When trigonal Cd1 F6 Li1 Mo1 (P-31c, No. 163) is calculated with r2SCAN+U, the volume is 12.8 Å³/atom.

We ran r²SCAN on Y10In3Bi3 (P-62m) and found that its volume is 29.3 Å³/atom.

When orthorhombic N6 Nb4 Y1 (Cmcm, No. 63) is calculated with r²SCAN, the volume is 11.3 Å³/atom.

We ran r²SCAN on orthorhombic Cu1 La2 Pd1 (Amm2, No. 38) and found that its volume is 25.5 Å³/atom.

We ran r2SCAN+U on triclinic B2 Fe1 Li3 O6 (P-1, No. 2) and found that its volume is 9.8 Å³/atom.

We ran r2SCAN+rVV10 on rhombohedral Cl6 Dy1 In2 Tl1 (R3, No. 146) and found that its volume is 30.1 Å³/atom.

When orthorhombic Mn3 Ru4 V1 (Pmmm, No. 47) is calculated with r²SCAN, the volume is 13.4 Å³/atom.

We ran r2SCAN+U on MnAm2SbO7 (Imma) and found that its volume is 12.9 Å³/atom.

We ran r²SCAN on tetragonal Cu2 Pd1 Se4 Sn1 (I-42m, No. 121) and found that its volume is 23.0 Å³/atom.

We ran r²SCAN on monoclinic Al1 K1 O6 Ti2 (C2/c, No. 15) and found that its volume is 14.8 Å³/atom.

When trigonal Br6 Ca1 Rb1 Sb1 (P312, No. 149) is calculated with r2SCAN+rVV10, the volume is 37.5 Å³/atom.

We ran r²SCAN on monoclinic Li3 Np1 S6 Y2 (C2/m, No. 12) and found that its volume is 20.9 Å³/atom.

We ran r²SCAN on trigonal Ac1 La1 Li2 Si2 (P-3m1, No. 164) and found that its volume is 24.5 Å³/atom.

When La6As2Se3S (C2/m) is calculated with r2SCAN+rVV10, the volume is 28.1 Å³/atom.

When trigonal Bi1 Br1 Po1 (P3m1, No. 156) is calculated with r2SCAN+rVV10, the volume is 35.7 Å³/atom.

When tetragonal Ni1 Pd4 Pt3 (I4/mmm, No. 139) is calculated with r²SCAN, the volume is 14.7 Å³/atom.

We ran r2SCAN+U on tetragonal Mn1 O6 Sr2 Ta1 (I4/mmm, No. 139) and found that its volume is 12.6 Å³/atom.

We ran r²SCAN on tetragonal Cu1 Ni2 Y3 (P4/mmm, No. 123) and found that its volume is 19.7 Å³/atom.

We ran r²SCAN on hexagonal Au3 Sr1 Zn2 (P6/mmm, No. 191) and found that its volume is 20.1 Å³/atom.

We ran r²SCAN on La3Au3Al (C2/m) and found that its volume is 26.1 Å³/atom.

When orthorhombic NH4CuPO4·H2O (Pmn21, No. 31) is calculated with r2SCAN+U+rVV10, the volume is 8.3 Å³/atom. Measurements on NH4CuPO4·H2O (Pmn21) find a volume of 8.38 Å³/atom (diffraction).

We ran r2SCAN+rVV10 on rhombohedral Ag4 Se5 Sn2 (R-3m, No. 166) and found that its volume is 24.8 Å³/atom.

We ran r²SCAN on orthorhombic Cu1 Gd4 Li1 O8 (Cmmm, No. 65) and found that its volume is 12.7 Å³/atom.

We ran r²SCAN on EuNi2SiP (I4mm) and found that its volume is 15.0 Å³/atom.

When YNiSn2 (Pnma) is calculated with r²SCAN, the volume is 21.6 Å³/atom.

We ran r²SCAN on tetragonal In8 La2 Zn1 (P4/mmm, No. 123) and found that its volume is 26.2 Å³/atom.

We ran r2SCAN+rVV10 on rhombohedral Ce1 Rb4 Te8 U3 (R-3m, No. 166) and found that its volume is 39.1 Å³/atom.

When La2Y2Si2O (I4/mmm) is calculated with r²SCAN, the volume is 24.3 Å³/atom.

We ran r²SCAN on rhombohedral Co19 La5 (R-3m, No. 166) and found that its volume is 15.2 Å³/atom.

We ran r²SCAN on PtCuZnAl (F-43m) and found that its volume is 13.6 Å³/atom.

When La3Rh2Si3 (Cmcm) is calculated with r²SCAN, the volume is 22.4 Å³/atom.

We ran r²SCAN on monoclinic Bi2 Ge1 O5 (Cm, No. 8) and found that its volume is 16.3 Å³/atom. Measurements on Bi2 Ge1 O5 (Cmc21) find a volume of 14.46 Å³/atom (diffraction).